DFT results

At the PBEsol level, a substitutional Mo impurity at the Al site (MoAl) in Rh2O3(II)-type alumina (doped with 12.5% molybdenum) (remark: doubtful: differences from other cells or methods may come from unequal k-meshes, smearings or other settings) shows a maximum spin magnetic moment on a single atom of 1.762 μ_B.
According to PBEsol, the (0 1 0) surface of monoclinic Ag₂Cr₂SnS₆ (space group No. 12) (10.7 Å thick) has a maximum spin magnetic moment on a single atom of 2.808 μ_B.
According to PBEsol, a neutral La vacancy in La2NiZnO6 (space group C2/m) (40-atom cell) has a maximum spin magnetic moment on a single atom of 0.238 μ_B.
According to HSEsol, KHoS2 (space group R-3m) (remark: not the ground state) has a maximum spin magnetic moment on a single atom of 3.996 μ_B.
At the PBEsol level, monoclinic Sc₂MnS₄ (space group No. 12) shows a maximum spin magnetic moment on a single atom of 4.045 μ_B. Measurements on Sc2MnS4 (cubic spinel, Fd-3m) find an ordered moment of 5.27 μB (single crystal, for Mn, 1.38 K, single-crystal neutron diffraction refinement).
At the HSEsol level, the (110) surface of AgSnCrSe3 (space group Cmcm) (10.8 Å film) shows a maximum spin magnetic moment on a single atom of 3.176 μ_B.
At the r2SCAN+rVV10 level, Co2Te2ClBr (space group Pmm2) shows a maximum spin magnetic moment on a single atom of 0.319 μ_B.
At the HISS level, the (1 1 0) surface of orthorhombic copper molybdate (space group No. 63) (4.8 Å thick) shows a maximum spin magnetic moment on a single atom of 0.781 μ_B.
According to rVV10+U+SOC, triclinic Cd₂CuP₂O₈ (space group No. 2) has a maximum spin magnetic moment on a single atom of 0.721 μ_B and a maximum absolute local orbital moment of 0.098 μ_B.
At the PBEsol+U level, a slab cut parallel to the (11-20) plane of V₃PO₇ (film thickness ~8 Å, plane indexed on the ordered lattice, Ti replacing the outermost V atoms) shows a maximum spin magnetic moment on a single atom of 2.718 μ_B.
At the HSE06 level, a substitutional Nb impurity at the Sn site (NbSn) in monoclinic Sr₂SnF₈ (space group No. 12) (1/4 substitution) (remark: doubtful: two programs disagree under PBEsol) shows a maximum spin magnetic moment on a single atom of 0.560 μ_B.
According to LDA, trigonal chromium selenide bromide (space group No. 156) has a maximum spin magnetic moment on a single atom of 3.354 μ_B.
At the LDA+U level, monoclinic FeSO₄F (space group No. 15) (remark: not the ground state) shows a maximum spin magnetic moment on a single atom of 4.235 μ_B. Experimentally, it has an ordered moment of 4.32 μB (for Fe, at 2 K, by neutron diffraction).
At the PBEsol+U level, orthorhombic yttrium chromite (space group No. 62) (remark: not the ground state) shows a maximum spin magnetic moment on a single atom of 2.775 μ_B. As measured, it has an ordered moment of 2.45 μB (orthorhombic perovskite, for Cr, 12 K, neutron powder diffraction).
At the PBEsol level, a substitutional Ge impurity at the B site (GeB) in rhombohedral Ag₂B₂MnO₆ (space group No. 148) (1/8 substitution) (remark: doubtful: two programs disagree under PBEsol) shows a maximum spin magnetic moment on a single atom of 3.622 μ_B.
At the r2SCAN level, the neutral Cs self-interstitial (Csᵢ) in tetragonal CsK₂CoO₂ (space group No. 139) (30-atom supercell) shows a maximum spin magnetic moment on a single atom of 1.787 μ_B.
At the r2SCAN level, monoclinic ZnVF₅ (space group No. 15) shows a maximum spin magnetic moment on a single atom of 1.631 μ_B.
At the PBEsol level, the (1 1 1) surface of cubic HoTl₃ (space group No. 221) (5.4 Å thick) shows a maximum spin magnetic moment on a single atom of 3.382 μ_B.
According to r2SCAN, the (100) surface of ScCoNiGe2 (space group I-4m2) (3.8 Å film) (remark: doubtful) has a maximum spin magnetic moment on a single atom of 0.785 μ_B.
At the HSEsol level, Ba3Hf2MoO9 (space group P-3m1) shows a maximum spin magnetic moment on a single atom of 1.593 μ_B.
At the r2SCAN level, the (0 0 1) surface of tetragonal Ba₂NiN₂ (space group No. 139) (18.9 Å thick) shows a maximum spin magnetic moment on a single atom of 1.084 μ_B.
According to HSE03, a slab cut parallel to the (10-10) plane of CoPt₂O₆ (film thickness ~13 Å, plane indexed on the ordered lattice, S replacing the outermost O atoms) has a maximum spin magnetic moment on a single atom of 3.088 μ_B.
According to HSE12s, the (11-20) surface of trigonal BaFeO₆I (space group No. 149) (7.9 Å thick) (remark: not the ground state) has a maximum spin magnetic moment on a single atom of 3.326 μ_B.
According to HSE06, the (11-20) surface of trigonal InCdTiCl₆ (space group No. 149) (13.2 Å thick) has a maximum spin magnetic moment on a single atom of 0.870 μ_B.
At the LDA level, ZnMoF6 (space group C2/m) shows a maximum spin magnetic moment on a single atom of 1.626 μ_B.
According to LDA+U, H2NiSeO5 (space group C2/c) has a maximum spin magnetic moment on a single atom of 1.709 μ_B.
At the rMS-RPBEl level, a sheet of orthorhombic CuGeO3 (space group Pmma) (2 layers) (remark: not the ground state) shows a maximum spin magnetic moment on a single atom of 0.673 μ_B.
At the r2SCAN level, the (11-20) surface of Fe2CoNi (space group R3m) (4.9 Å film) shows a maximum spin magnetic moment on a single atom of 3.217 μ_B.
According to PBEsol, the (1 1 0) surface of cubic MoMnAs (space group No. 216) (5.9 Å thick) has a maximum spin magnetic moment on a single atom of 1.407 μ_B.
At the r2SCAN level, the (0 0 1) surface of cubic CrSbSe (space group No. 198) (9.4 Å thick) shows a maximum spin magnetic moment on a single atom of 3.292 μ_B.
At the PBEsol+SOC level, monoclinic Ag₂MnCr₂S₆ (space group No. 12) shows a maximum spin magnetic moment on a single atom of 3.061 μ_B and a maximum absolute local orbital moment of 0.026 μ_B.
According to LDA, the (1 0 0) surface of tetragonal USbSe (space group No. 129) (10.2 Å thick) (remark: doubtful: differences from other cells or methods may come from unequal k-meshes, smearings or other settings) has a maximum spin magnetic moment on a single atom of 2.175 μ_B.